Computed values

When Mg3CdSeTe3 (space group Amm2) is calculated with HSE06 hybrid DFT, the computed E$_{gap}$ is 2.22 eV.
When BaCuGa$_{2}$(110) (space group Cmcm) (7.8 Å thick) is calculated with HSE12s, the computed E$_{gap}$ is 0.00 eV.
We ran HSE06 hybrid DFT on SnPb$_{5}$SeTe$_{3}$S$_{2}$ (space group Pm) and found that its computed E$_{gap}$ is 0.43 eV.
We ran HSE06 hybrid DFT on the (010) surface of AgCu6 (space group Immm) (8.7 Å film) and found that its computed E$_{gap}$ is 0.00 eV.
When Cs$_{2}$Rh$_{2}$NiS$_{4}$(110) (space group Fmmm) (5.1 Å thick) is calculated with DFT (PBEsol), the computed E$_{gap}$ is 0.00 eV.
We ran HSE06 hybrid DFT on CaPb$_{2}$Te$_{3}$(11$\bar{2}$0) (space group P$\bar{3}$m1) (11.3 Å thick) and found that its computed E$_{gap}$ is 1.30 eV.
When ordered Zn$_{0.5}$Hg$_{0.5}$S$_{0.5}$Se$_{0.5}$ (space group Cc) is calculated with HSE12s, the computed E$_{gap}$ is 1.38 eV.
When the (100) surface of NiSn4 (space group P4/nbm) (9.4 Å film) is calculated with HSE03, the computed E$_{gap}$ is 0.00 eV.
We ran HSE12 on NaAsS2 (space group C2/c) and found that its computed E$_{gap}$ is 2.35 eV. In the lab, NaAsS2 (P21/c) shows a band gap of 2.23 eV.
When AtCl$_{3}$ (space group Cmc2$_{1}$) is calculated with RS-DDH, the computed E$_{gap}$ is 2.59 eV.
We ran HSE06 hybrid DFT on the (100) surface of BaMg2PtAu (space group I4mm) (6.6 Å film) and found that its computed E$_{gap}$ is 0.00 eV.
We ran HSE06 hybrid DFT on Ti$_{2}$NbNi$_{3}$Cu$_{3}$Al$_{3}$ (space group Imm2) and found that its computed E$_{gap}$ is 0.00 eV.
We ran PBE0@PBE on the RbK2Cl3 (0 1 0) surface (space group Immm, #71) (12.7 Å film) and found that its computed E$_{gap}$ is 6.87 eV.
We ran HSE06 hybrid DFT on AgCu$_{3}$Ni$_{2}$Sn$_{2}$(11$\bar{2}$0) (space group R$\bar{3}$m) (10.7 Å thick) and found that its computed E$_{gap}$ is 0.00 eV.
When Sc$_{2}$Ag$_{3}$Ga$_{2}$ (space group Cmmm) is calculated with HISS, the computed E$_{gap}$ is 0.00 eV.
We ran HSE03+SOC on an ultrathin sheet of MgAl$_{2}$Se$_{4}$ (space group R$\bar{3}$m) (number of layers: 2) and found that its computed E$_{gap}$ is 1.89 eV.